Calculated properties

Q: What does DFT-r2SCAN give for RuZrN₂ in #187?
A: The volume is 11.1 Å³ per atom.

Q: What does SevenNet-l3i5 (machine-learned potential) give for SnCd₃S₄ in #65 (remark: without LO-TO splitting)?
A: The highest zone-center phonon is 253 cm⁻¹.

Q: What does DFT-PBEsol give for TaNbW₂ in #12 (C2/m ordering, 44% unlike pairs)?
A: The density of states within about 0.4 eV of the Fermi level is 0.681 states/eV per atom and the energy relative to the P2/m order is -2.593 meV/atom.

Task: estimate the DFT-PBEsol result for rock-salt indium(III) phosphide.
Answer: density of states within about 0.2 eV of the Fermi level 0.522 states/eV per atom, mean Fermi velocity 7.440 10⁵ m/s, shear modulus (Hill average) 40.92 GPa, Young's modulus (Hill average) 105.9 GPa, elastic constant C11 173.6 GPa and elastic constant C12 41.96 GPa
Experimentally, InP (F-43m) has a shear modulus of 34 GPa and a Young's modulus of 89 GPa.

Task: estimate the DFT-PBEsol result for WMoSi₄ in #12 (uniaxially strained by +2% along [100], zero transverse strain).
Answer: energy relative to the unstrained cell 8.278 meV/atom and uniaxial stress, positive in tension 9.779 GPa

Task: estimate the DFT-PBE result for LaAgV₂O₆ in #123 (at a pressure of 4 GPa).
Answer: volume 11.2 Å³ per atom

Task: estimate the DFT-r2SCAN result for lithium niobite (LiNbO₂).
Answer: hole mass (harmonic mean over directions) 0.663 m_e

Q: What does DFT-PBE give for dicesium chromium tetrachloride (Cs₂CrCl₄) in #139 (+1% biaxial strain parallel to (001))?
A: The density of states at the Fermi level is 0.127 states/eV per atom, the spin polarisation near the Fermi level is 100 %, the largest spin moment on one atom is 4.130 μB, the energy relative to the unstrained cell is 0.661 meV/atom and the mean in-plane stress, positive in tension is 0.372 GPa.

Task: estimate the MACE-MPA-0 (machine-learned potential) result for a 2D form of CrNbTe₄ (in-plane εxx = εyy = +4%).
Answer: energy relative to the unstrained cell 15.96 meV/atom and mean in-plane stress, positive in tension 1.433 N/m

Task: estimate the PET-OMat-S (machine-learned potential) result for TiMoRuCo in #47.
Answer: shear modulus (Hill average) 42.15 GPa, Young's modulus (Hill average) 118.1 GPa, Poisson's ratio (Hill average) 0.401, longitudinal speed of sound in a polycrystal 5.331 km/s, transverse speed of sound in a polycrystal 2.165 km/s and elastic Debye temperature 302.6 K

Q: What does DFT-PBEsol give for Pt2Mo-type VNi₂?
A: The volume is 11.0 Å³ per atom.
When VNi2 (Immm) is measured, the volume is 11.57 Å³/atom (diffraction).

Task: estimate the DFT-PBE result for Pt₃NiAl₂ in #51.
Answer: magnetic moment 0.00 μB per atom

Q: What does DFT-PBEsol give for CdZnSSe in #25 (at a pressure of 1.5 GPa) (remark: without LO-TO splitting)?
A: The highest zone-center phonon is 282 cm⁻¹.

Q: What does PET-OMat-S (machine-learned potential) give for Ti₃Co₃GeSi₂ in #174 (remark: without LO-TO splitting)?
A: The highest zone-center phonon is 408 cm⁻¹.

Q: What does DFT-r2SCAN give for LaZrAl₈ in #12?
A: The volume is 19.6 Å³ per atom.

Task: estimate the DFT-PBEsol result for InSnTe₂ in #123 (+1% (001) biaxial strain, out-of-plane dimension fixed).
Answer: density of states within about 0.2 eV of the Fermi level 0.425 states/eV per atom, mean Fermi velocity 6.005 10⁵ m/s, energy relative to the unstrained cell 1.856 meV/atom and mean in-plane stress, positive in tension 1.105 GPa

Q: What does DFT-PBEsol give for Sn₂Si₄C₅Ge in #6 (uniaxially strained by -2.4% along [100])?
A: The density of states within about 0.4 eV of the Fermi level is 0.094 states/eV per atom, the energy relative to the unstrained cell is 4.463 meV/atom and the uniaxial stress, positive in tension is -4.320 GPa.

Task: estimate the DFT-PBE result for FeCo2NiB2 in Cm (+2% biaxial strain in the (001) plane).
Answer: volume 9.0 Å³ per atom

Task: estimate the DFT-r2SCAN result for chalcopyrite magnesium silicon nitride (-2.4% biaxial strain parallel to (001)).
Answer: strain normal to the (001) plane 3.500 %

Task: estimate the PBE0@PBE result for Ge₂CO₂ in #119 (-0.5% biaxial strain parallel to (001)).
Answer: theoretical band gap 3.51 eV

Q: What does DFT-r2SCAN give for a 2D form of PdNb₂Te₆ (in-plane εxx = εyy = +0.75%)?
A: The density of states within about 0.2 eV of the Fermi level is 0.266 states/eV per atom, the energy relative to the unstrained cell is 0.756 meV/atom and the mean in-plane stress, positive in tension is 0.485 N/m.

Task: estimate the r2SCAN+D3(BJ)-ATM result for InGa₃P₃As in #38.
Answer: formation energy -0.45 eV per atom

Q: What does PBEsol+D3 give for a 2D form of gallium(II) selenide (GaSe)?
A: The electron affinity is 3.71 eV.

Q: What does DFT-PBE give for a 2D form of GaAsP₂ (uniaxial strain of +0.75% parallel to the shortest primitive vector) (remark: doubtful)?
A: The ionization energy is 5.60 eV.